compound; space group; system; functional; remark; result; measured
Cr adatom defect in free-standing monolayer WSe2 (2H phase); -; -; dielectric-dependent range-separated hybrid r²SCAN; -; "most positive stable charge state 1 e; q_min (stable charge states) 0.00 e"; -
hydroxylated β-Ga2O3(010), with 5.8 terminal OH and 5.8 bridging OH per nm²; -; "Ga atom (in C2H6Ga; bonded to 2 C, and to 2 O of the surface) of the adsorbed product of the step O-H* + GaMe3 → O-GaMe2* + CH4, coverage 0.73 per nm²"; HSE06 ΔSCF on r²SCAN+rVV10 geometries; "its lab check passed, but had no case like this; the product may have lower forms"; E_B(Ga 2p3/2) − E_B(substrate Ga 2p3/2) -0.37 eV; -
near-surface H diffusion into the Si-terminated PtSi(011) slab; -; axes b < a < c, 1.3 H atoms/nm², from its most stable site up to 2.37 Å deep to that 2.37 to 4.73 Å deep, no tunneling; BEEF-vdW + harmonic transition-state theory on rescaled rev-vdW-DF2 geometries and vibrations; "not checked against measurements; a host atom moved far off its site; a lower route may have been missed"; "lg(k/s⁻¹) at 200 °C 4.7; lg(k/s⁻¹) at 300 °C 6.2; lg(k/s⁻¹) at 400 °C 7.2"; -
amorphous Ta2O5 with 4.7 OH per nm²; -; "reaction O-H* + Ru(EtCp)2 → O-Ru(EtCp)* + EtCpH (Ru(EtCp)2 = bis(ethylcyclopentadienyl)ruthenium) at a full inhibitor layer of acetylacetone (enol) (bound by Hacac + OH* → C5H7O2* + H2O; 3.1 per nm²), less one molecule per cell,, 1.27 nm² cell"; HSE06-D3(BJ)//r²SCAN+rVV10; "not checked against measurements; one patch of a glass that a learned potential made; the slab has a lower form"; "E(adsorbed products) − E(separated reactants) 0.23 eV; overall energy change of reaction from isolated reactants to isolated products 1.54 eV"; -
an adlayer of atomic C on Mo(111); -; 1.2 nm² cell; rev-vdW-DF2; the surface itself rearranges; "average formation energy per adsorbate with respect to CH4 and H2 gases, 5.8 adsorbates/nm² 0.96 eV; average formation energy per adsorbate with respect to CH4 and H2 gases, 7.5 adsorbates/nm² 0.94 eV; average formation energy per adsorbate with respect to CH4 and H2 gases, 8.3 adsorbates/nm² 0.99 eV"; -
gaseous ZrF2(NH2); -; name: amidodifluorozirconium; r²SCAN-D4//ωB97X-D3(BJ); not checked against measurements; "vertical ionization energy 7.22 eV; adiabatic ionization energy 7.05 eV; VEA 0.40 eV; adiabatic electron affinity EA_ad 0.45 eV; anion VDE 0.46 eV"; -
AlH(dmap) adsorbed on Cu(111); -; dmap: 1-dimethylamino-2-propoxide; RPBE//rev-vdW-DF2; the same calculation in rev-vdW-DF2 missed its lab check; reaction energy of formation from solid aluminum and the gases CH4, H2O, NH3 and H2 4.37 eV; -
isolated system of one neutral argon atom and one neutral gallium atom; -; lowest electronic state found, relative to the separate atoms; scalar-relativistic PBE0; not checked against measurements; "interaction energy at a separation of 1.1 Å 61.71 eV; interaction energy at a separation of 1.2 Å 41.79 eV; interaction energy at a separation of 1.3 Å 28.31 eV; interaction energy at a separation of 1.4 Å 19.26 eV; interaction energy at a separation of 1.5 Å 13.21 eV; interaction energy at a separation of 1.6 Å 9.144 eV"; -
AlClI2_ads → AlI2_ads + Cl_ads on aluminum-terminated Al3Ta(110); -; -; optB88-vdW//rev-vdW-DF2; "the same calculation in rev-vdW-DF2 missed its lab check; no saddle was found on the path; the top lies below the separated reactants or products"; "activation energy along the proposed path, from the adsorbed reactant 0.33 eV; maximum energy along the proposed reaction path, relative to the gas-phase reactant -2.20 eV"; -
amorphous Si3N4 with 4.3 NH2 and 4.3 NH per nm²; -; reaction N-H* + MoOF4 → N-MoF4(OH)*, 1.16 nm² cell; rev-vdW-DF2//r²SCAN+rVV10; "not checked against measurements; its edge-sharing tetrahedra may be unusually reactive; one patch of a glass that a learned potential made; the slab has a lower form"; E(adsorbed products) − E(separated reactants) -0.20 eV; -
BuNH2 adsorbed on bare β-Mo2N(001); -; coverage 0.69 per nm², intact; r²SCAN+rVV10; the surface is metastable, as it has a lower form; "Bader charge on the adsorbate (net, positive for electron loss) 0.00 e; Φ(with adsorbate) − Φ(without adsorbate) -0.76 eV"; -
gaseous MoCl4(PMe3)2; -; name: tetrachlorobis(trimethylphosphine)molybdenum; PBE0-D3(BJ)//ωB97X-D3(BJ); the singlet is spin-contaminated, so the true gap is probably about twice this; electronic energy of the singlet state with respect to the triplet state 0.41 eV; -
rhombohedral bismuth telluride; R-3m; carbon replacing tellurium, on the 6c site with 3 Bi + 2 Te neighbours at a mean 3.36 Å; r²SCAN+rVV10; this charge state isn't settled; local magnetic moment on the C atom in charge state -1, within its PAW sphere 0.41 Bohr magnetons; -
Ta3B2; P4/mbm; -; PBEsol; not checked against measurements; "square of the intraband plasma energy along the a axis 19.0 eV²; ħ²ω_p² (Drude, E ∥ c) 30.8 eV²"; -
elementary step NH(ads) + O(ads) → OH(ads) + N(ads) on Ru(10-15); -; -; harmonic transition-state theory on RPBE//rev-vdW-DF2; -; "log10 k_fwd (s⁻¹ per site, unit coverages) at 200 °C 4.5; log10 k_fwd (s⁻¹ per site, unit coverages) at 300 °C 5.9; log10 k_fwd (s⁻¹ per site, unit coverages) at 400 °C 6.9; 300 °C reverse rate constant per site at unit coverages, log10(k/s⁻¹) 6.4"; -
4H-SiC(0001), with one H on each top Si atom, after adsorbing 24.4 O per nm²; -; reaction H2O(g) → O(surface) + H2(g), 0.98 nm² cell; r²SCAN+rVV10; "this method missed its lab check on metals; a rebuilt layer, which a real surface needn't reach; on the hexagonally stacked one of this polytype's two terraces"; average reaction energy from zero to this coverage -1.27 eV; -
cubic ruthenium monosilicide; Pm-3m; freestanding [100]-oriented nanowire, 0.81 nm in diameter,, 12 atoms per repeat, as Ru6Si6; r²SCAN; "this method missed its lab check on elements' work functions; magnetic here, unlike the bulk, perhaps spuriously"; workfunction ϕ 4.46 eV; -
wet-etch step in which HF in water breaks the In-P bond of the InP cluster model InCl2(H2O)-PH2; -; 3 further explicit waters, etchant at 1 mol/L, a path on which the metal first binds the new group; LC-ωPBE-D3(BJ)/SMD//B3LYP-D4; "this method missed its lab check; the metal has fewer neighbors than in many solids, so may react far more easily than its film; the metal may hold too few waters; ωB97M-V's barriers on metals are below measured ones"; "Gibbs energy of activation at 25 °C taken as the largest increase from the reactants or any preceding minimum 49.5 kJ mol⁻¹; log10 of the pseudo-first-order Eyring rate constant per bond in s⁻¹ at 25 °C and 1 mol/L etchant 4.1"; -
a-InZnO (In:Zn = 1:3); -; "O atom (bonded to 1 In and 3 Zn; 2.71 Å from the defect) at an O vacancy (charge +2; the missing O was bonded to 3 In and 1 Zn; nearest metals In at 2.0 Å, In at 2.2 Å, In at 2.6 Å, Zn at 2.8 Å and Zn at 2.9 Å)"; LAK on r²SCAN geometries; "such values missed their lab check; a learned potential made the glass; includes a lasting rearrangement of the glass"; C_Q(¹⁷O) -2.60 MHz; -
α-cristobalite SiO2(101) with 4.9 single silanols per nm²; -; "C atom (in a molecule with no bond to the surface; bonded to 2 H, N and C) of intact adsorbed BuNH2, coverage 0.61 per nm²"; HSE06 ΔSCF on r²SCAN+rVV10 geometries; not checked against measurements; core-level C 1s binding-energy shift (relative to C bonded to 2 H, N and C in gaseous BuNH2) 0.06 eV; -
an SnS-type monolayer of GeS; -; at +4% strain along the zigzag axis with the other axis held, relaxed from a polar start; r²SCAN; not checked against measurements; "valence-band maximum (VBM) vs. vacuum above the slab -5.372 eV; CBM vs. vacuum (top surface) -3.181 eV"; -
gas-phase reaction Zn(NCO)2 → Zn(NCO) + NCO; -; -; ωB97M(2)//PBE0-D3(BJ); not checked against measurements; bond dissociation enthalpy at 298 K 431.1 kJ mol⁻¹; -
2H-aluminum nitride; -; palladium replacing aluminum, in its lowest form at each charge; HSE06; not checked against measurements; "Ω_rel at q = 0 7.0 Å^3; slope of the defect formation energy versus biaxial strain in the (001) plane (tensile positive) for charge state 0 -122 meV/%; dE_f/dε (uniaxial stress ∥ [100], tensile ε > 0, q = 0) -43 meV/%"; -
the gas-phase dissociative electron attachment e⁻ + CH2Ph → C7H6 (SMILES [CH]c1ccccc1) + H⁻; -; parent molecule: benzyl radical; CCSD(T)//ωB97X-D3(BJ); "not checked against measurements; a ground state's spin is unsure"; thermodynamic threshold (T = 0 K) 3.99 eV; -
polar Pca2₁ phase of ZrO2 with 6.25 cat.% Al and compensating vacancies on 1.56% of O sites; -; clamped to the polar phase's (001) plane at -3% biaxial strain, in its own lowest orientation, one quasi-random Zr30Al2O63 cell; LDA; not checked against measurements; film energy relative to the polar orthorhombic phase (Pca2_1) film -55.4 meV per formula unit; -
orthorhombic Hf0.5Zr0.5O2(100) slab supported on non-crystalline SiO2; -; "O atom (bonded to 2 Hf at 2.06 to 2.11 Å and 1 Zr at 2.14 Å; 2.7 Å from the defect's centre; 5.7 Å into the orthorhombic Hf0.5Zr0.5O2 from the interface) at an O vacancy (charge +1; spin moment 1 μB; 3.0 Å into the orthorhombic Hf0.5Zr0.5O2 from the interface) in a stack"; PBEsol ΔSCF on HSE06 geometries; "atoms' shifts narrowly missed their lab check; one small model of the interface; the alloy is an ordered stand-in; the mean of any spin-split line"; O 1s BE shift vs. the same atom without the defect 0.17 eV; -
beta-zirconium monosilicide; Cmcm; -; r²SCAN + spin-orbit coupling; not checked against measurements; "areal ballistic conductance for transport normal to the (111) plane 0.308 ×10¹⁵ S/m²; ⟨G/A⟩ in the ballistic limit, averaged over all plane normals 0.317 ×10¹⁵ S/m²"; -
B2 IrAl; Pm-3m; -; rev-vdW-DF2; -; ΔE_f -0.93 eV per atom; formation enthalpy -0.9613 eV/atom (powder, direct synthesis calorimetry)
Al(C2H5)2* + NiCl2* -> Al(C2H5)2Cl* + NiCl* on Al/Ni-terminated NiAl (110); -; -; optB88-vdW//rev-vdW-DF2; "the same calculation in rev-vdW-DF2 missed its lab check; the saddle is only one stage's, and another may be higher; DFT didn't follow the whole path"; E_TS − E_IS, with the reactants adsorbed separately as the initial state 0.16 eV; -
C; Fd-3m; Te on C's site, charge -1, 1 unpaired electron, Te relaxed off the site; PBEsol (partly with r²SCAN force constants) + T-matrix; "not checked against measurements; leaves out scattering by the defect's spin or reorientation; from a small supercell, whose images affect the defect strongly"; resonance frequency for phonon scattering 5.2 THz; -
Ge-for-Ga substitution in a freestanding monolayer of GaSe; -; -; rev-vdW-DF2; -; equilibrium charge state at midgap 1 e; -
the gas-phase dissociative ionization e⁻ + AlMe(NCO) → Al(NCO)⁺ + CH3 + 2 e⁻; -; -; PBE0-D3(BJ)//ωB97X-D3(BJ); not checked against measurements; thermodynamic threshold (T = 0 K) 10.65 eV; -